First-principles data

At the DFT (PBEsol) level, K₄ZnSb₂ (R3̄m) (ε_biax = +1% in the (101̄0) plane) (remark: without LO-TO splitting) shows a top optical phonon of 278 cm-1.
At the DFT (PBEsol) level, SrLaAu₂P₂ (P3̄m1) shows a resistivity times mean free path, ρλ (in the basal plane) of 23.45 10⁻¹⁶ Ω m², a resistivity times mean free path, ρλ (along c) of 79.74 10⁻¹⁶ Ω m², a Poisson's ratio (Hill average) of 0.276, a longitudinal speed of sound in a polycrystal of 4.143 km/s, a transverse speed of sound in a polycrystal of 2.304 km/s and an elastic Debye temperature of 272.1 K.
According to r2SCAN meta-GGA, ZrMoNiSi₃ (Amm2) (constrained to the ZrHfNiSi₃ lattice) has a mean distance to the nearest neighbour of 2.527 Å and a mean distance from the Mo site to its 10 nearest neighbours of 2.644 Å.
According to RS-DDH, epsilon-InSe ([112̄0] axis strained by +1.5%, remaining dimensions unchanged) has a calculated band gap of 1.1 eV. Experimentally, unstrained InSe (P-6m2) has a band gap of 1.31 eV (4 K, near-band-edge photoluminescence peak).
At the AM05 level, TiVSi (P4/nmm) (-2% strain applied along the [100] axis) shows a volume of 14 Å³/atom.
According to DFT (PBEsol), MgZn2Se3 (Pmn21) (on the lattice of MgZn2S3) has a calculated smallest direct gap of 2.154 eV.
At the HSE06+D3 level, BBr₃ (P6₃/m) (2 GPa) shows a lattice constant a of 6.218 Å, a lattice constant c of 6.511 Å, a density of 3.816 g/cm³, a mean distance to the nearest neighbour of 1.886 Å, a shortest distance from B to its first shell of neighbours of 1.886 Å and a longest distance from B to its first shell of neighbours of 1.886 Å. Experimentally, BBr3 (BCl3 type, P63/m) at ambient pressure has a = 6.406, c = 6.864 Å (90 K). Experimentally, BBr3 (hexagonal, P63/m) at ambient pressure has a density of 3.41 g/cm³ (calculated from crystal structure).
According to PET-OMAD-S (machine-learned potential), RuB (P6̄m2) (ε_biax = -1% in the (101̄0) plane) (remark: without LO-TO splitting) has a top optical phonon of 592 cm-1.
According to r2SCAN meta-GGA, CrCo2Al (Fm-3m) (-1% biaxial strain in the (001) plane) has a lowest optical phonon at the zone centre (negative if imaginary) of 245.0 cm⁻¹.
At the HSE06 hybrid DFT level, Cd₃IrAu₂ (P4/mmm) shows a calculated band gap of 0.0 eV.
At the HSE06 hybrid DFT level, Ni₂PdIn (P4/mmm) (remark: doubtful: it relaxed to a cell whose proportions differ from the given one's by over 8%) shows a net moment of 0.4 μB/atom.
According to r2SCAN meta-GGA, CaO (ε_biax = +1% in the (110) plane) has an energy relative to the unstrained cell of 1.922 meV/atom and a mean in-plane stress, positive in tension of 2.449 GPa.